First-principles data

| Crystal | Space group | System | Method | Result | experiment |
|---|---|---|---|---|---|
| GeC | R-3m | -2.4% biaxial strain in the (0001) plane | MACE-MPA-0 (machine-learned potential) | volume per atom 12.4 Å^3/atom | - |
| SnSi5 | I-4m2 | -1.5% biaxial strain in the (001) plane | GFN1-xTB (tight binding) | strain energy 3.879 meV atom⁻¹; avg. in-plane stress (+ = tension) -1.788 GPa | - |
| cubic tripotassium bismuthide | - | at 1.5 GPa | GW (G₀W₀@PBEsol) | calculated electronic band gap 1.05 eV | - |
| 2H-zinc monosulfide | - | +2% biaxial strain in the (0001) plane | DFT-LDA | volume per atom 19.2 Å^3/atom | unstrained ZnS (P63mc): volume = 19.81 Å³/atom (diffraction) |
| cubic cesium calcium tribromide | - | - | r2SCAN+rVV10 | calculated electronic band gap 5.15 eV | - |
| rhombohedral ordered Ga0.5Al0.5N | R-3m | +0.8% uniaxial strain along [0001] | GGA-PBE | volume per atom 9.1 Å^3/atom | - |
| MgZnSSe | P3m1 | at 6 GPa | revPBE | m_h* (harmonic average over directions) 0.511 m₀ | - |
| cubic KTaO3 (potassium metatantalate) | Pm-3m | at 20 GPa | LAK | calculated minimum direct band gap 3.693 eV | KTaO3 (Pm-3m) at ambient pressure: smallest direct gap = 4.15 eV (295 K, spectroscopic ellipsometry) |